First-principles data

crystal & space group & case & functional & result \\
\hline
N$_6$Sc$_5$Zr & C2/m & neutral nitrogen vacancy (VN), nitrogen chemical potential at its upper limit & r2SCAN meta-GGA & formation energy 4.42 eV \\
Hf2TiN & P63/mmc & (0001) surface & r2SCAN meta-GGA & adsorption energy of whole H2O in r2SCAN -0.88 eV \\
AsCsF$_6$ & R$\bar{3}$ & - & HSE06 hybrid DFT & theoretical least direct gap 8.51 eV; theoretical band gap with spin-orbit coupling 8.38 eV \\
Ba$_2$InRh$_2$ & C2/c & - & r²SCAN+rVV10 & formation energy -0.41 eV/atom \\
AlAsSeZn & R3m & tin at the arsenic position (SnAs) & the study of a defect (r²SCAN, against HSE06's band edges, with one trapped carrier's self-interaction removed) & defect's formation energy in mid-gap, under the growth that favours it 1.49 eV \\
NiSY$_2$ & Cmcm & pH: 7 & a Pourbaix diagram (r²SCAN, with tabulated energies of ions and oxides) & driving force to decompose in water at pH 7 and 1.23 V 5.86 eV per atom; share of its atoms other than O and H that dissolve or leave as gas at pH 7 and 1.23 V 100 %; volume of the solids with oxygen that it turns into at pH 7 and 1.23 V, over its own 0.0 \\
S$_3$Sc$_4$ & Cmmm & - & r²SCAN+rVV10 & net magnetic moment 0.00 μB/atom \\
N$_4$ScTi$_3$ & Cmmm & neutral nitrogen vacancy (VN) & r2SCAN meta-GGA & change of the net moment by a vacancy 0.00 μB \\
BaCu$_2$O$_2$ & I4$_1$/amd & neutral oxygen vacancy (VO) & r2SCAN meta-GGA & change of the net moment by a vacancy 0.00 μB \\
B1 GaN & - & (331) surface & r2SCAN meta-GGA & surface energy 1.24 J/m2 \\
AgHg$_2$InTe$_4$ & I$\bar{4}$2m & (110) surface & r2SCAN meta-GGA & surface energy 0.22 J/m2 \\
NiSn & P6$_3$/mmc & (10$\bar{1}$0) surface & RPBE & adsorption energy of H by RPBE -0.36 eV; adsorption energy of OH by RPBE 0.12 eV; adsorption energy of H less that of OH by RPBE -0.48 eV \\
Ag$_4$In$_4$O$_{32}$Se$_7$Te & Cm & - & r²SCANh & formation energy -0.89 eV/atom \\
Ir$_3$Rh$_7$ & C2/m & indium dissolved at low concentration & DFT (PBEsol) & heat of solution of In on Ir's site -0.52 eV; heat of solution of In on Ir's site at saturation 0.34 eV; change of volume by one atom of In on Ir's site 4.5 Å³ \\
H$_3$NiZr & Cmcm & (021) surface, ISPIN = 1 & r2SCAN meta-GGA & work function 4.66 eV \\
AuCu3-type In$_3$Y & - & (110) surface & DFT-LDA & surface energy 1.04 J/m2 \\
Fe$_3$GaNi$_6$ & Cmmm & - & r2SCAN meta-GGA & shear modulus 85 GPa; Young's modulus 223 GPa \\
Na2BeSnS4 & I-4 & - & r2SCAN meta-GGA & density 2.79 g/cm³; energy above competing phases 41 meV/atom; cohesive energy 3.66 eV/atom \\
Ca$_3$Ge$_3$In$_2$O$_{12}$ & Ia$\bar{3}$d & - & DD-r²SCANH with spin-orbit coupling & excess of the least direct gap over the band gap by DD-r2SCANH 0.00 eV \\
BCaRu & P4/nmm & - & r²SCAN+rVV10 & density 4.00 g/cm³; energy above competing phases 0 meV/atom; cohesive energy 5.39 eV/atom; states at Fermi level 0.55 per eV per atom \\
Sb$_2$SrZn$_2$ & P$\bar{3}$m1 & - & r²SCAN+rVV10 & net magnetic moment 0.00 μB/atom \\
Bi$_5$CuS$_8$ & C2 & (100) surface & r²SCAN+rVV10 & ionization energy 5.08 eV \\
chalcopyrite AgAlSe$_2$ & I$\bar{4}$2d & - & the study of doping limits (r²SCAN, against HSE06's band edges) & n-type doping limit below the conduction-band bottom 0.797 eV; p-type doping limit above the valence-band top -0.15 eV \\
AgRe$_2$Ti$_3$ & P4/mmm & - & r2SCAN meta-GGA & formation energy -0.32 eV/atom \\
Ag16Ge7RuO24 & P1 & - & r2SCAN meta-GGA & density 6.56 g/cm³; energy above competing phases 60 meV/atom; cohesive energy 3.97 eV/atom; states at Fermi level 0.08 per eV per atom \\
Na3OBr & Pm-3m & (100) surface & r2SCAN meta-GGA & surface energy 0.40 J/m2 \\
pyrochlore O$_7$Sn$_2$Tb$_2$ & - & (110) surface & r2SCAN meta-GGA & surface energy 2.17 J/m2 \\
Al$_8$As$_7$Sb & F$\bar{4}$3m & manganese at the aluminum position (MnAl) & r²SCAN, against HSE06's band edges & defect's acceptor level, above the valence-band top 0.77 eV; defect's deepest level, from the nearer band edge 0.77 eV \\
Cs$_3$O$_4$P & Pnma & - & HSE06 hybrid DFT & theoretical band gap 5.19 eV \\
Rb3AuSn4 & Pmmn & - & r2SCAN meta-GGA & formation energy -0.39 eV/atom \\
Mg$_8$N$_6$Zn & P$\bar{1}$ & - & r2SCAN meta-GGA & bulk modulus 111 GPa \\
Ba$_3$N$_4$O$_9$Si$_6$ & P3 & - & derived from HSE06, and from the study of self-trapping (r²SCAN, with the carrier's self-interaction removed), with any spin-orbit correction & theoretical band gap, with any spin-orbit shift, less the depth of the self-trapped electron's level 3.45 eV \\